Calculated properties

With r2SCAN, we obtain for YAlC (Cmcm) a bulk modulus B0 of 107 GPa.

Calculations on Rb6Na4Tl13 (Im-3) with r²SCAN+rVV10 yield a bulk modulus B0 of 19 GPa.

Calculations on Bi2Ge3Se6 (R3m) with r²SCAN+rVV10 yield a bulk modulus B0 of 32 GPa.

When BiPO4 (P21/c) is measured, the bulk modulus is 117 GPa (high-pressure powder X-ray diffraction). Calculations on hexagonal BiPO4 (P3_121) with r2SCAN yield a bulk modulus B0 of 64 GPa.

Calculations on Hf3NbB4 (Amm2) with r2SCAN yield a bulk modulus B0 of 217 GPa.

With r2SCAN, we obtain for Ca2In (Pnma) a bulk modulus B0 of 30 GPa.

Calculations on YRh3B2 (P6/mmm) with r²SCAN+rVV10 yield a bulk modulus B0 of 231 GPa.

Calculations on Ti6PdZn (Pm-3) with r2SCAN yield a bulk modulus B0 of 127 GPa.

With r2SCAN, we obtain for CrNbI6 (P-31m) a bulk modulus B0 of 7 GPa.

Calculations on Sr7Mn4GeSb4O24 (P1) with r2SCAN yield a bulk modulus B0 of 135 GPa.

Calculations on Fe6CoAl (R3m) with r2SCAN yield a bulk modulus B0 of 174 GPa.

Calculations on Au3F8 (P21/c) with r²SCAN+D4 yield a bulk modulus B0 of 29 GPa.

Calculations on TbPd2Ge (Pnma) with r2SCAN yield a bulk modulus B0 of 128 GPa.

Calculations on SrCa3Hf4O12 (Pm) with r²SCAN+rVV10 yield a bulk modulus B0 of 172 GPa.

With r²SCAN+rVV10, we obtain for double perovskite Sr2YTaO6 a bulk modulus B0 of 154 GPa.

With r2SCAN, we obtain for HoPt3 (Pm-3m) a bulk modulus B0 of 194 GPa.